When the (001) face of LuYO₂(O₂) in Cm is calculated with r2SCAN+rVV10, the E_surf is 1.3 J m⁻². When Al8Se in I4/mmm is calculated with DFT (r2SCAN), the hyperbolic bandwidth is 0.00 eV, the C*_ab is 1, the CIELAB L* is 96.2, the a* value is -1, the yellowness (b*) is 0.0 and the minimum plasma energy over polarizations is 9.05 eV. When Mg2Si in Fm-3m is calculated with HSEsol, the ε_∞ is 12.92, the frequency of the softest optical mode at the Brillouin-zone center is 267 cm^-1 and the highest Γ-point phonon frequency including LO–TO splitting is 358 cm^-1. As measured, it has an electronic permittivity of 13.3 (300 K, quoted from Madelung's handbook). We ran r2SCAN+rVV10 on Al₄Se₃S₂ in C2/m and found that its heat of formation is -0.8 eV atom⁻¹. We ran DFT (r2SCAN) on orthorhombic CaFeO₃ and found that its heat of formation is -2.3 eV atom⁻¹. We ran DFT (r2SCAN) on Fe₅Al₄ in I4/mmm and found that its hyperbolic bandwidth is 0.00 eV, its C*_ab is 2, its CIELAB L* is 76, its a* value is 1, its yellowness (b*) is -1 and its minimum plasma energy over polarizations is 4.77 eV. When NaSrAs in P6̄2m is calculated with hybrid DFT (HSE06), the heat of formation is -1.0 eV atom⁻¹. When Sc₂HfO₅ in Cmcm is calculated with DFT (r2SCAN), the ε_∞ is 3.88, the frequency of the softest optical mode at the Brillouin-zone center is 90 cm^-1 and the highest Γ-point phonon frequency including LO–TO splitting is 829 cm^-1.